Calculated properties

Q: What does r²SCAN+rVV10 give for MgSb3 (Im-3, #204) (without spin polarization)?
A: The volume is 31.4 Å³ per atom.

Task: estimate the r²SCAN+rVV10 result for CoTi2Te5 (P-31m, #162) (remark: the magnetic order is undecided).
Answer: largest atomic moment 1.75 μB, magnetisation 0.02 T, size of the spin polarisation at Fermi level 18 % and lead of parallel spins over the best other order -23 meV per magnetic atom

As measured, GeSe2 (P21/c) has a formation enthalpy of -102 kJ/mol (by combustion calorimetry in fluorine).
Task: estimate the r²SCAN+rVV10 result for GeSe2 (Ibam, #72).
Answer: formation energy -0.26 eV per atom

Q: What does r2SCAN meta-GGA give for TiWN2 (P41, #76)?
A: The volume is 9.8 Å³ per atom.